PBEsol gives wurtzite MgTe ((101̄0) biaxial strain, ε = +3%) (remark: without LO-TO splitting) a highest-frequency Γ mode without LO–TO splitting of 255 cm⁻¹.
Stillinger-Weber (force field) gives Cd4Hg4S7Se (Pm) (remark: without LO-TO splitting) a highest-frequency Γ mode without LO–TO splitting of 371 cm⁻¹.
PET-MAD-S 1.6 (machine-learned potential) gives ordered Mg₀.₆₂₅Cd₀.₃₇₅Se (P222, #16) (remark: without LO-TO splitting) a highest-frequency Γ mode without LO–TO splitting of 318 cm⁻¹.
PBEsol gives ZrMgCSe (P3m1, #156) (remark: without LO-TO splitting) a highest-frequency Γ mode without LO–TO splitting of 766 cm⁻¹.
PBEsol gives zinc-blende LiBr (remark: without LO-TO splitting) a highest-frequency Γ mode without LO–TO splitting of 295 cm⁻¹. In experiments on LiBr (Fm-3m), the highest zone-centre phonon is 170 cm⁻¹ (film, far-infrared transmission).
PET-OMat-S (machine-learned potential) predicts that WHf₃Si₈ (Amm2, #38) (remark: without LO-TO splitting) has a highest-frequency Γ mode without LO–TO splitting of 428 cm⁻¹.
PET-MAD-S 1.6 (machine-learned potential) predicts that In₂Na₂S₃ (C2/m, #12) (remark: without LO-TO splitting) has a highest-frequency Γ mode without LO–TO splitting of 332 cm⁻¹.
PBE gives ScLi₆Pb (R3̄m, #166) (remark: without LO-TO splitting) a highest-frequency Γ mode without LO–TO splitting of 364 cm⁻¹.
MACE-MPA-0+D3(BJ) (machine-learned potential) predicts that Zr₂SrCaO₆ (Cmmm, #65) (remark: without LO-TO splitting) has a highest-frequency Γ mode without LO–TO splitting of 749 cm⁻¹.
PBE predicts that a freestanding sheet of WS₂ (uniaxial strain εyy = +1%, y in-plane and ⊥ shortest lattice vector) (remark: without LO-TO splitting) has a highest-frequency Γ mode without LO–TO splitting of 426 cm⁻¹.
revPBE predicts that half-Heusler BiNiY ((001) biaxial strain, ε = +3%) (remark: without LO-TO splitting) has a highest-frequency Γ mode without LO–TO splitting of 168 cm⁻¹.
MACE-MPA-0 (machine-learned potential) gives Y₂PTe₂Se (P3̄m1, #164) (remark: without LO-TO splitting) a highest-frequency Γ mode without LO–TO splitting of 203 cm⁻¹.
PET-OMat-S (machine-learned potential) predicts that SnCdSTe (R3m) (on the lattice of PbCdSTe) (remark: without LO-TO splitting) has a highest-frequency Γ mode without LO–TO splitting of 163 cm⁻¹.
SevenNet-l3i5 (machine-learned potential) gives LaGeNO₂ (I2₁2₁2₁, #24) (remark: without LO-TO splitting) a highest-frequency Γ mode without LO–TO splitting of 796 cm⁻¹.
PBEsol predicts that HgPt₃ (Pm3̄m, #221) (under biaxial strain of +1.6% in the (111) plane, other dimensions fixed) (remark: without LO-TO splitting) has a highest-frequency Γ mode without LO–TO splitting of 163 cm⁻¹.
WC gives B2 CoFe (Pm3̄m, #221) (remark: without LO-TO splitting) a highest-frequency Γ mode without LO–TO splitting of 249 cm⁻¹.